Calculated properties

delafossite CuGaO2 in No. 166
functional: HSE
theoretical Eg (direct): 3.80 eV
theoretical Eg^SOC: 2.42 eV
D_calc: 6.25 g/cc
decomposition energy ΔEd (compound minus competing phases): -20 meV per atom
experiment: band gap 2.55 eV (powder, optical absorption), density 6.034 g/cm³ (X-ray); CuGaO2 (Pna21): optical gap 1.47 eV (at an unstated temperature, by diffuse reflectance, on a powder)

CaAl2Sb2O7 in R32
functional: HSE
theoretical Eg (direct): 4.62 eV